DFT results

r2SCAN+rVV10 gives Gd₂O₂Br [I4/mmm, No. 139] a highest magnetic moment on any atom of 6.94 μ_B, a net magnetization of 0.00 T and an energy advantage of parallel spin alignment over the best alternative arrangement of -14.2 meV per magnetic atom.
r2SCAN predicts that LiCoH₃ [Pm3̄m, No. 221] has a Bader charge on H of -0.44 e.
r2SCAN gives Cs₂NaCo(CN)₆ [Fm3̄m, No. 225] a ΔE_f of -0.24 eV atom⁻¹.
r2SCAN+rVV10 predicts that Hf₄ZrSn₂Sb₂ [Cmcm, No. 63] has a total magnetic moment per atom of 0.00 μB per atom.
r2SCAN+U gives Ba₃Ni₃O₈ [P3̄m1, No. 164] (remark: the magnetic order is undecided) a total magnetic moment per atom of 0.43 μB per atom.
r2SCAN predicts that Gd₃GaO₆ [Cmc2₁, No. 36] has a total magnetic moment per atom of 0.00 μB per atom.
r2SCAN gives U₃P₂S [P3̄m1, No. 164] a total magnetic moment per atom of 1.35 μB per atom.
PBEsol gives KMgNbOF₅ [P4mm, No. 99] a W (frontier d band) of 2.03 eV, a t_max (frontier d bands) of 0.251 eV, a number of dimensions spanned by the strong hopping paths of 2 and a frontier d-level spread of 0.00 eV.
r2SCAN predicts that Ca2Al3O6 [I-43m] has a ΔE_f of -3.16 eV atom⁻¹.
PBE gives YHgF3 [Pm-3m] a computed E_gap of 3.39 eV.
LDA gives Na₆Si₂O₇ [P1, No. 1] a volume of 12.2 Å³ per atom.
rev-vdW-DF2 gives Pb3BiO4F [P4mm] a crystallographic density D_x of 8.44 g/cm3 and an energy relative to the most stable decomposition products of 36 meV/atom.
r2SCAN+U fit to orders, Monte Carlo predicts that LiMnFe₄O₈ [C2/m, No. 12] (transition: Curie) has a Curie temperature from exchange parameters fitted to energies of magnetic configurations of 735 K.
r2SCAN gives the (110) surface of D022 TiAl3 [I4/mmm] an E_surf of 1.88 J/m^2.
derived from a Pourbaix diagram (r2SCAN+U, with tabulated energies of ions and oxides) gives Ni₃TeO₆ [R3, No. 146] a largest thermodynamic driving force for aqueous decomposition at pH 14 over the 0.6 to 1.5 V potential window, normalized per Ni atom of 0.31 eV.
PBE gives MnScTaO₅ [Cmc2₁, No. 36] a volume of 13.3 Å³ per atom.
PBE predicts that hexagonal CoNiP [P6̄2m, No. 189] has a total magnetic moment per atom of 0.00 μB per atom.
r2SCAN predicts that Cs₂Pd₃ZrF₁₂ [R3̄m, No. 166] has a volume of 18.9 Å³ per atom.
an optimally tuned hybrid with spin-orbit coupling predicts that Ba₃ZnON₂ [P4/mmm, No. 123] has a computed E_gap of 1.29 eV.
r2SCAN predicts that CaLu₂Ag₂S₅ [R3m, No. 160] has a volume of 22.6 Å³ per atom.
r2SCAN predicts that Sr2PCl [I41/amd] has a total magnetic moment per atom of 0.00 μB per atom.
r2SCAN+rVV10 predicts that TbHTe [P6̄m2, No. 187] (remark: 4f levels left out) has a computed smallest valence-to-conduction band separation at the same k-point of 1.91 eV.
r2SCAN gives Be₂BO₂(BO₃) [Ima2, No. 46] an electronic contribution to the dielectric constant from r2SCAN of 2.70.
r2SCAN gives LiFeMoO4Cl [P21/m] a highest magnetic moment on any atom of 3.32 μ_B, a net magnetization of 0.00 T and an energy advantage of parallel spin alignment over the best alternative arrangement of -37 meV per magnetic atom.
r2SCAN+rVV10 gives NaOH [Pnma, No. 62] a computed E_gap of 4.45 eV.
r2SCAN gives Cd₅(BO₃)₃F [Cm, No. 8] a computed smallest valence-to-conduction band separation at the same k-point of 2.33 eV.
HSE06 predicts that 2H-LiNbS2 [P63/mmc] has a computed smallest valence-to-conduction band separation at the same k-point of 1.95 eV.
r2SCAN predicts that CuFeF₆ [P312, No. 149] has a volume of 11.1 Å³ per atom.
r2SCAN+U gives Y2MnFeO6 [P21/c] a crystallographic density D_x of 5.64 g/cm3.
r2SCAN predicts that CaWMoO₇ [P1, No. 1] has a volume of 13.2 Å³ per atom.
PBE gives PbSi₂O₅ [Pmn2₁, No. 31] a total magnetic moment per atom of 0.00 μB per atom.
r2SCAN+rVV10 predicts that Ga₂SnGe₂Te₃ [R3m, No. 160] has a volume of 29.8 Å³ per atom.